DFT results

1. N6Ti4VZr (R3, #146): DFT-r2SCAN bulk resistivity at room temperature 47.7 uOhm cm
2. MnP-type nickel monosilicide (Pnma, #62), +0.75% uniaxial deformation along [010]: DFT-PBEsol bulk resistivity at room temperature 8.4 uOhm cm [lab value: unstrained NiSi (Pnma): resistivity 14 μΩ cm]
3. CN2Nb2W (Amm2, #38): DFT-PBEsol (remark: doubtful) bulk resistivity at room temperature 31.3 uOhm cm
4. Ag (Fm-3m), +0.75% biaxial strain in the (110) plane: DFT-PBEsol bulk resistivity at room temperature 1.7 uOhm cm [lab value: unstrained Ag (fcc, Fm-3m): resistivity 1.6 μΩ cm (293 K)]
5. S4ScZn3 (Cmmm, #65): DFT-PBEsol bulk resistivity at room temperature 33.0 uOhm cm
6. Al5CoTa (P4/mmm, #123): DFT-PBEsol bulk resistivity at room temperature 24.0 uOhm cm
7. Sc3RuPt2 (P4/mmm): DFT-r2SCAN bulk resistivity at room temperature 7.9 uOhm cm
8. GaRuZr (P-62m, #189): DFT-PBEsol bulk resistivity at room temperature 70.9 uOhm cm
9. Nb7W (I4/mmm, #139): DFT-PBEsol bulk resistivity at room temperature 15.7 uOhm cm
10. AsCTi2 (P63/mmc, #194): DFT-PBEsol bulk resistivity at room temperature 26.8 uOhm cm
11. AgAlZr6 (P4/mmm, #123): DFT-PBEsol bulk resistivity at room temperature 63.9 uOhm cm
12. RuTa3 (Fm-3m, #225), same cell size and shape as Ta3Nb: DFT-PBEsol bulk resistivity at room temperature 11.8 uOhm cm
13. La2P (Pnnm, #58): DFT-PBEsol bulk resistivity at room temperature 101.5 uOhm cm
14. TaAs (tantalum monoarsenide) (Immm, #71): DFT-PBEsol bulk resistivity at room temperature 31.4 uOhm cm [lab value: TaAs (I41md): resistivity 35 μΩ cm (single crystal, 300 K)]
15. B2C2La (I4/mcm, #140): DFT-PBEsol bulk resistivity at room temperature 13.3 uOhm cm
16. Pd3Pt (Cmmm, #65): DFT-PBEsol bulk resistivity at room temperature 9.1 uOhm cm